DFT results

At the DFT (LDA) level, MnNiP₂S₆ in C2 (-3.6% biaxial strain parallel to (001), zero out-of-plane strain) shows a maximum local spin moment of 3.757 Bohr magnetons. According to DFT-PBEsol, the Ho-Ru-Sn compound HoRu₂Sn₂ in I4/mmm has a magnetic moment per atom of 0.72 μB per atom. According to DFT-PBE, Sr3HfSn2O9 in P4/mmm (remark: doubtful) has a hole effective mass (harmonic mean over directions) of 1.753 m_0. According to DFT-PBE, HfSi₃O₈ in C2 (uniaxial strain ε = -0.8% along [001]) has a strain energy of 0.240 meV/atom and a stress along the uniaxial loading direction (positive for tension) of -0.275 GPa. According to DFT-PBE, cubic double perovskite Sr2CdWO6 in Fm-3m (remark: doubtful) has a hole effective mass (harmonic mean over directions) of 0.633 m_0. According to r2SCAN+rVV10, TaWSSe3 in P3m1 (-3.6% biaxial strain in the (11-20) plane, other dimensions held) has a N(E) within ~0.2 eV of EF of 0.397 states/eV per atom. At the MACE-MPA-0 (machine-learned potential) level, the yttrium niobium oxide YNbO₄ in P4̄m2 (at p = 1.5 GPa) shows a volume per atom of 11.7 Å³ per atom. In the lab, YNbO4 (C2/c) at ambient pressure shows a volume of 12.36 Å³/atom (diffraction). According to DFT-r2SCAN, Zr2NbWC4 in C2/m has a computed band gap of 0.00 eV. According to DFT-r2SCAN, Cd₄SSe₂Te in P3m1 (+1.5% biaxial strain parallel to (0001)) has a volume per atom of 30.0 Å³ per atom. According to PBE0@PBE, the zinc tin oxide ZnSnO₃ in R3c has a computed band gap of 3.45 eV. As measured, ZnSnO3 (R3c) has a band gap of 3.4 eV. According to MACE-MPA-0 (machine-learned potential), a nanosheet of BiSbS₃ (remark: without LO-TO splitting) has a highest-frequency Γ mode without LO–TO splitting of 307 cm-1. At the PET-OMat-S (machine-learned potential) level, Ba2SrPbHf4O12 in I4/mmm (-1.6% uniaxial strain along [100]) shows a strain energy of 2.716 meV/atom and a stress along the uniaxial loading direction (positive for tension) of -3.761 GPa. According to PET-MAD-S 1.6 (machine-learned potential), the tungsten molybdenum nitride WMoN₂ in Pmm2 has a lowest q = 0 optical phonon frequency ν_opt (minus sign if imaginary) of 80.96 cm-1. At the PET-OMat-S (machine-learned potential) level, perovskite BaZrS₃ (-4.5% biaxial strain parallel to (010)) shows a strain energy of 35.87 meV/atom and a ⟨σ∥⟩ (tension positive) of -4.480 GPa. According to DFT-PBEsol, the lithium copper sulfide LiCuS in F4̄3m (at p = 12 GPa) has a computed band gap of 1.45 eV. Experimentally, LiCuS (phase not stated) has an optical gap of 2.5 eV (assuming forbidden direct transition, sputtered film, optical transmission and reflection). At the PET-OMat-S (machine-learned potential) level, the cadmium cobalt oxide CdCo₄O₅ in I4̄m2 shows a volume per atom of 13.1 Å³ per atom.